Calculated properties

| Crystal | Space group | System | Theory | Remark | Result | expt. |
|---|---|---|---|---|---|---|
| rhombohedral LaCuSO | R3m | - | DFT-PBEsol | - | elastic constant C11 108.3 GPa; elastic constant C12 50.78 GPa; elastic constant C13 57.76 GPa; elastic constant C33 168.9 GPa; elastic constant C44 -3.79 GPa | - |
| monoclinic C6H3Cl3 | C2/c | pressure: 1 GPa | HSEsol | - | calculated band gap 4.51 eV | - |
| monoclinic Pt2CuAl | P2/m | uniaxial ε_[001] = +2%, ε⊥ = 0 | DFT (r2SCAN) | - | mean distance to the nearest neighbour 2.630 Å; shortest distance from Pt to its first shell of neighbours 2.630 Å; longest distance from Pt to its first shell of neighbours 2.863 Å | - |
| triclinic C10H12N2O8Se2 | P-1 | - | MS2 | doubtful: it includes the strain energy of another functional's geometry | energy of formation -0.24 eV per atom | - |
| orthorhombic Co2Pt | Cmcm | AFM ↑↓↑↓ | DFT (LDA) | - | net moment 0.00 μB per atom | - |
| tetragonal SrRhIrGe2 | I-4m2 | +1% (110) biaxial strain | LAK | - | volume 20.1 Å³ per atom | - |
| cubic LuCu7O12 | Im-3 | - | SG4 | - | calculated band gap 0.00 eV | - |
| tetragonal YHf2Al4 | I4/mmm | -0.8% (001) biaxial strain | BEEF-vdW | - | energy relative to the unstrained cell 1.717 meV/atom; mean in-plane stress, positive in tension -1.628 GPa | - |
| cubic Cu2O | Fm-3m | - | SevenNet-0 (machine-learned potential) | - | volume 11.6 Å³ per atom | Cu2O (Pn-3m): volume 12.96 Å³/atom (diffraction) |
| tetragonal LaCoPtSi2 | P4/nmm | opposite spins on successive (100) layers | DFT-PBEsol | - | density 8.890 g/cm³; mean distance to the nearest neighbour 2.539 Å | - |
| hexagonal Al2MoC2 | P-6m2 | - | PET-OMAD-S (machine-learned potential) | - | volume 11.6 Å³ per atom | - |
| hexagonal PdNi5 | P-62m | - | PET-OMat-S (machine-learned potential) | - | energy of formation 0.05 eV per atom | - |
| TiW5 | C2/m | - | DFT (r2SCAN) | - | bulk modulus 276 GPa | - |
| rhombohedral NaBrF2 | R-3m | -3.6% biaxial (0001) strain at constant perpendicular cell length | DFT-PBEsol | - | onset of strong absorption (10 per μm) 5.014 eV; reflectance at 589 nm 7.787 %; refractive index at 589 nm 1.774; extinction coefficient at 589 nm 0.002; refractive index at 193 nm 1.722; extinction coefficient at 193 nm 2.379 | - |
| Hf2PdN | Cmcm | - | BLYP | doubtful: it includes the strain energy of another functional's geometry | energy of formation -1.14 eV per atom | - |
| C2H6Se6 | P21/c | - | SevenNet-0 (machine-learned potential) | doubtful: it includes the strain energy of another functional's geometry | energy of formation 0.17 eV per atom | - |
| monoclinic Ga3SiCP2N | Pm | - | MN15 | - | calculated smallest direct gap 3.021 eV | - |
| orthorhombic CaB2Se4 | Cccm | - | DFT-PBEsol | - | mean electron mass 0.49 electron masses | - |
| Y2InGaAl3P7 | Cm | - | DFT-PBEsol | doubtful | mean electron mass 0.71 electron masses | - |
| tetragonal Pb5SnSe3S3 | P4/mmm | - | hybrid DFT (HSE06) | - | energy of formation -0.53 eV per atom | - |
| Cs2PdHgBr6 | I4/mmm | -3% uniaxial strain along [100] | DD-PBE0 | - | calculated band gap 2.47 eV | - |
| triclinic CuTaVO6 | P1 | - | hybrid DFT (HSE06) | not the ground state | net moment 0.11 μB per atom | - |
| MgCo6GaC2 | Fm-3m | spins alternating (111) planes | DFT-PBEsol | - | largest spin moment on one atom 0.000 μB; energy relative to the ferromagnetic start 1.55 meV per Co atom | - |
| tetragonal Fe2InSi | P4/mmm | opposite spins on successive (110) layers | DFT-PBEsol | - | largest spin moment on one atom 0.000 μB; energy relative to the ferromagnetic start 16.64 meV per Fe atom | - |